BiTe (P-3m1)
functional: r2SCAN+rVV10
E_f: -0.23 eV atom⁻¹
observed: formation enthalpy = -34 kJ/mol (298 K, EMF of concentration cells)

Ca5Pt3 (I4/mcm), (112) surface
functional: r²SCAN
workfunction: 2.72 eV

AgTaWO6 (R3)
functional: the study of doping limits (r2SCAN, against HSE06's band edges)
p-type Fermi-level pinning energy above the valence-band maximum: 1.61 eV

Cd1 Hg2 Mg1 Se4(001) slab (I-42m, no. 121)
functional: r2SCAN+rVV10
VBM depth below vacuum: 5.92 eV

Ce1 O40 Sn4 Tc1 Ti14 (P-1, no. 2)
functional: r²SCAN
mean atomic volume: 11.1 Å^3/atom

Rb2InIrTe2S2 (R-3m)
functional: HSE06
computed energy gap: 0.75 eV

YPd5In (Cmmm)
functional: r²SCAN
E_f: -0.72 eV atom⁻¹

HgZnSi2As4 (I-4)
functional: r2SCAN+rVV10
ρ: 5.75 g/cm3
formation energy ΔEcp relative to the most competing phases: 28 meV/atom
E_coh per atom: 3.18 eV atom⁻¹

Mn8Pt7Be (I4/mmm), (111) surface
functional: r²SCAN
workfunction: 4.66 eV

Al3 Ge3 H1 Na4 O13 (R3c, no. 161)
functional: r²SCAN
mean atomic volume: 14.6 Å^3/atom

ZnGa2GeAs4 (I-42m)
functional: HSE06
computed energy gap: 1.12 eV

O6 Pt1 Ti2 (P4_2/mnm, no. 136)
functional: r²SCAN
ρ: 6.73 g/cm3
formation energy ΔEcp relative to the most competing phases: 25 meV/atom
E_coh per atom: 5.97 eV atom⁻¹

N5 Ti4 V1 (I4/m, no. 87)
functional: r²SCAN
mean atomic volume: 9.4 Å^3/atom

Bi2 Ni1 Pb2 (P4bm, no. 100)
functional: r²SCAN
modulus of rigidity (G): 13 GPa
Young's modulus E: 36 GPa

Be1 N2 Sn1 (P3m1, no. 156)
functional: HSE06
computed energy gap: 3.66 eV

vanadium(IV) fluoride (C2/c, no. 15)
functional: r2SCAN+U+rVV10
maximum local magnetic moment: 0.75 μ_B
magnetic polarization J: 0.00 T
FM stabilisation energy against the most favourable competing order: -10 meV per magnetic atom

Ag6 Au17 Ni1 (P-62m, no. 189)
functional: r²SCAN
E_f: -0.02 eV atom⁻¹

ZrMnGe (Pnma)
functional: r²SCAN
magnetic moment per atom: 0.00 Bohr magnetons per atom

Pd6 Si1 Sr2 (Fm-3m, no. 225)
functional: r²SCAN
E_f: -0.70 eV atom⁻¹

B8 Nb7 O32 Re1 (I-42m, no. 121)
functional: r2SCANh
mean atomic volume: 8.8 Å^3/atom

Ac2 Ga1 K1 Se5 (I4/mcm, no. 140)
functional: HSE06
computed energy gap: 1.70 eV

Ba1 Nb1 O6 Rb1 Zr1 (P4_2/mmc, no. 131)
functional: r²SCAN
E_f: -3.17 eV atom⁻¹

C16 K8 Na7 Ru1 (Pm, no. 6)
functional: r²SCAN
E_f: 0.20 eV atom⁻¹

Au1 In1 Pd4 (C2/m, no. 12)
functional: r²SCAN
modulus of rigidity (G): 45 GPa
Young's modulus E: 124 GPa